Simulation summary

SiO₂ in P2₁/c, #14 ((001) plane strained biaxially by -2%) was studied in PBEsol, where its unit-cell parameter a equals 13.69 angstrom, its b equals 4.931 angstrom, its ρ_calc equals 2.100 g/cm^3, its average nearest-neighbor distance equals 1.614 angstrom, its smallest first-neighbour distance of silicon equals 1.605 angstrom and its longest Si bond length in the first coordination shell equals 1.626 angstrom. Experiment gives unstrained SiO2 (hexagonal) a density of 2650 kg/m³ (298 K).

Within PBEsol, HoSeH in P6̄m2, #187 (remark: not the ground state) is found to have a unit-cell parameter a of 3.773 angstrom, a c-axis lattice parameter of 3.835 angstrom, a ρ_calc of 8.602 g/cm^3 and an average nearest-neighbor distance of 2.420 angstrom. In experiments on HoSeH (P-6m2), a = 3.816 Å.